Calculated properties

Calculations on Cu2ZnSnS4 (space group I-42m) (-0.8% uniaxial strain along [001]) with revPBE+D3(BJ) yield a volume of 19.3 Å³ per atom. In the lab, unstrained Cu2ZnSnS4 (I-4) shows a volume of 20.02 Å³/atom (293 K, diffraction).
Calculations on Rb3TaNb2O9 (space group Cm) with LDA yield a volume of 12.8 Å³ per atom.
With PET-OMat-S (machine-learned potential), we obtain for ordered W0.5Mo0.5 (space group Cmmm, no. 65) ((001) plane strained biaxially by -3%) a volume of 15.4 Å³ per atom.
With PBE, we obtain for GaCuSi (space group P4/nmm, no. 129) a volume of 16.3 Å³ per atom.
With PBE, we obtain for Ga2NSb (space group R3m, no. 160) a volume of 19.9 Å³ per atom.
Calculations on V2RbO5 (space group Pmmn, no. 59) with SevenNet-l3i5 (machine-learned potential) yield a volume of 16.7 Å³ per atom.
With LDA, we obtain for PbRuO3 (space group Pm-3m) (remark: doubtful) a volume of 11.9 Å³ per atom.
With MACE-MPA-0 (machine-learned potential), we obtain for Li4Nb3Ti (space group Im-3m, no. 229) a volume of 14.9 Å³ per atom.
Calculations on ordered Sn0.2Si0.8C (space group R3m, no. 160) with PET-MAD-S 1.6+D3(BJ) (machine-learned potential) yield a volume of 11.4 Å³ per atom.
Calculations on In4PAsSb2 (space group R3m, no. 160) with PBE yield a volume of 32.2 Å³ per atom.
With rigid-ion Morse (force field), we obtain for SnTiBa2O6 (space group P4mm, no. 99) ((001) plane strained biaxially by +2%) (remark: doubtful) a volume of 13.7 Å³ per atom.
With LDA, we obtain for stannite Cu2MnSnS4 (space group I-42m) a volume of 19.0 Å³ per atom.
Calculations on Ir4Mn3CaO12 (space group Im-3, no. 204) with PBE+U yield a volume of 11.2 Å³ per atom.
With PBE+D3(BJ), we obtain for ordered TiS1.5Te0.5 (space group P3m1, no. 156) ((0001) plane strained biaxially by +1%) a volume of 20.3 Å³ per atom.
With PBE, we obtain for clinopyroxene MgGeO3 (space group C2/c) (+3% uniaxial strain along [001]) a volume of 11.5 Å³ per atom. When unstrained MgGeO3 (C2/c) is measured, the volume is 10.88 Å³/atom (293 K, diffraction).
With PBE, we obtain for HfVCN (space group P4/mmm, no. 123) ((001) plane strained biaxially by -2%) a volume of 10.4 Å³ per atom.
With SevenNet-l3i5 (machine-learned potential), we obtain for Sn4Cu3Au (space group P2/m, no. 10) (uniaxial strain ε = +3% along [100]) a volume of 20.6 Å³ per atom.
With SevenNet-0 (machine-learned potential), we obtain for AlV3O6 (space group R3) (+2.4% uniaxial strain along [0001]) a volume of 10.3 Å³ per atom.
Calculations on AlGa3In2As6 (space group P1, no. 1) ((001) plane strained biaxially by +2.4%) with r2SCAN yield a volume of 25.5 Å³ per atom.
With PBEsol, we obtain for AgBGe (space group P63/mmc) a volume of 14.7 Å³ per atom.
Calculations on fluorite-type MgF2 (space group Fm-3m, no. 225) (pressurized to 8 GPa) with MACE-MPA-0 (machine-learned potential) yield a volume of 9.5 Å³ per atom. Measurements on MgF2 (P42/mnm) at ambient pressure find a volume of 10.73 Å³/atom (diffraction).
Calculations on InCdYO4 (space group R3m, no. 160) (pressurized to 7.5 GPa) with PET-OMAD-S (machine-learned potential) yield a volume of 14.2 Å³ per atom.
Calculations on FeB-type NiY ((001) plane strained biaxially by -0.8%) with PBEsol yield a volume of 19.2 Å³ per atom. Experimentally, unstrained NiY (Pnma) has a volume of 20.34 Å³/atom (diffraction).
Calculations on CuAlCl4 (space group P-42c) with PBEsol yield a volume of 24.1 Å³ per atom. Measurements on CuAlCl4 (Pna21) find a volume of 25.06 Å³/atom (293 K, diffraction).
Calculations on Zn4SeS3 (space group P-43m) with LDA yield a volume of 19.5 Å³ per atom.
Calculations on MgZnGe2O6 (space group R3) (-2.4% uniaxial strain along [11-20]) with MACE-MPA-0 (machine-learned potential) yield a volume of 10.1 Å³ per atom.
Calculations on TiO2 (space group Pnma, no. 62) with r2SCAN yield a volume of 16.5 Å³ per atom. When TiO2 (P42/mnm) is measured, the volume is 10.41 Å³/atom (diffraction).
With bond-order (force field), we obtain for wurtzite CdSe (space group P63mc, no. 186) ((0001) plane strained biaxially by +1.6%) a volume of 28.1 Å³ per atom. In experiments on unstrained CdSe (P63mc), the volume is 28.05 Å³/atom (diffraction).
With PET-OMat-S (machine-learned potential), we obtain for SnAuInLi (space group F-43m, no. 216) a volume of 21.1 Å³ per atom.
With PBE, we obtain for SnPbO3 (space group Amm2, no. 38) (uniaxial strain ε = -2% along [001]) a volume of 14.1 Å³ per atom. When unstrained SnPbO3 (Fd-3m) is measured, the volume is 15.39 Å³/atom (diffraction).
Calculations on ordered Si0.5Ge0.25Sn0.25 (space group P3m1, no. 156) ((0001) plane strained biaxially by -1.5%) with r2SCAN yield a volume of 23.4 Å³ per atom.
Calculations on Co3RhSi4 (space group R3, no. 146) with GFN1-xTB (tight binding) yield a volume of 12.2 Å³ per atom.